Simulation summary

optB88-vdW gives brannerite-type CdV2O6 in C2/m, #12 a V/N of 12 Å3/atom. Measurements on it find a volume of 12.01 Å³/atom (diffraction).
DFT (PBE) predicts that HfPtBi in I4mm has an a-axis length of 3.415 Å and a lattice constant c of 11.73 Å.
DFT (PBEsol) predicts that a Hg-on-Al substitution (HgAl) in ScAlCl6 (scandium aluminum chloride) in R-3, #148 (1 out of 4) (remark: doubtful: it includes the strain energy of another functional's geometry) has a substitution energy of 5.0 eV.
hybrid DFT (HSE06) predicts that tetragonal LaVO4 in I4_1/amd, #141 has a computed minimum vertical band gap of 4.573 eV.
PET-OMat-S (machine-learned potential) predicts that a B-on-C substitution (BC) (site 2 of 2) in HfC (hafnium carbide) in P6_3mc, #186 (1 out of 16) has a substitution energy of 1.9 eV.
DFT (PBE) gives the (11-20) In5P3As2 surface in R3m, #160 (d_slab = 6.4 Å) a surface energy per unit area of 0.6 J/m^2.
DFT (PBE) predicts that the (110) surface of SrN2 (strontium nitride) in I4/mmm, #139 (d_slab = 13.6 Å) has a surface energy per unit area of 0.4 J/m^2.
vdW-DF-cx predicts that Sb4AsTe4Br in Cm (remark: doubtful: it includes the strain energy of another functional's geometry) has an E_f of -0.2 eV per atom.
DFT (r2SCAN) predicts that an As-on-Se substitution (AsSe) (site 1 of 6) in HfZrSnSe6 (hafnium zirconium tin selenide) in P3m1, #156 (1 out of 24) (remark: doubtful) has a total spin moment per cell of 0.997 μ_B.
DFT (PBE) predicts that La2CuSi (lanthanum copper silicide) in P4/mmm, #123 has an average DOS within approximately ±0.2 eV of the Fermi level of 0.767 states/eV per atom.
DFT (r2SCAN) gives a neutral missing Sc atom (VSc) in Sc3AlIn2N6 (scandium aluminum indium nitride) in P31m, #157 (36-atom host supercell, chemical potentials taken from the elemental phases) an E_f of 10.4 eV.
DFT (PBE) predicts that a neutral S vacancy in a sheet of WSSe (36-atom cell) (remark: doubtful) has a VBM depth below vacuum of 5.7 eV.
PW91 predicts that the (11-20) surface of Si2GeSn in P3m1 (4.1 Å film, hydrogen-capped) (remark: doubtful: it includes the strain energy of another functional's geometry) has a γ (relative to bulk and molecular H2) of 0.095 J/m^2.
DFT (PBEsol) predicts that an In-on-Mg substitution (InMg) (next to 10 Mg and 2 Pb) in Mg-Pb compound Mg5Pb in P-62m, #189 (1 out of 30) has an average DOS within approximately ±0.4 eV of the Fermi level of 0.419 states/eV per atom.
DFT (LDA) gives the (100) surface of K2PtH4 (potassium platinum hydride) in I4/mmm, #139 (d_slab = 8.5 Å) an E_vac − E_CBM of 2.5 eV.
rVV10 predicts that an isolated sheet of 1T-TiSSe (1 layer thick) has an average nearest-neighbor distance ⟨dNN⟩ of 2.485 Å, an out-of-plane distance between the outermost atoms of 2.981 Å and an a-axis length of 3.503 Å.
PET-MAD-S 1.6 (machine-learned potential) gives the (11-20) InAl4P2As3 surface in R3m, #160 (d_slab = 8.0 Å) a surface energy per unit area of 0.8 J/m^2.
DFT (PBE) gives a neutral missing O atom (VO) in RuO2 (ruthenium oxide) in P4_2/mnm, #136 (24-atom host supercell, O-rich regime) (remark: doubtful: it includes the strain energy of another functional's geometry) an E_f of 3.4 eV.
HSE06@PBE gives the (010) AlBN2 surface in Cm, #8 (d_slab = 5.4 Å) a computed minimum vertical band gap of 3.493 eV.
DFT (PBE) predicts that a Ge-on-P substitution (GeP) in GaP (gallium phosphide) in P3m1, #156 (1 out of 18) (remark: doubtful) has a total spin moment per cell of 0.211 μ_B and a maximum site-projected spin moment of 0.030 μ_B.
WC gives the (001) beta-Co surface (d_slab = 20.8 Å) (remark: doubtful: it includes the strain energy of another functional's geometry) a surface energy per unit area of 2.9 J/m^2. As measured, Co (Fm-3m) has a mean surface energy of 2.282 J/m² (high temperature, near melting point).
vdW-DF-cx gives a Te-on-Br substitution (TeBr) in CdI2-type MgBr2 in P-3m1, #164 (doped at 1 in 18, biaxially strained by -0.5% in the (0001) plane) a total spin moment per cell of 1 μ_B and a maximum site-projected spin moment of 0.651 μ_B.
HSE06@PBE predicts that the (110) zinc-blende AlP surface (d_slab = 7.8 Å) has a computed E_gap of 2.2 eV. In the lab, bulk AlP (F-43m) shows a band gap of 2.45 eV (300 K, indirect).
DFT (LDA) predicts that the (100) surface of ZrO2 in P42/nmc (9.0 Å film) has a VBM depth below vacuum of 5.5 eV.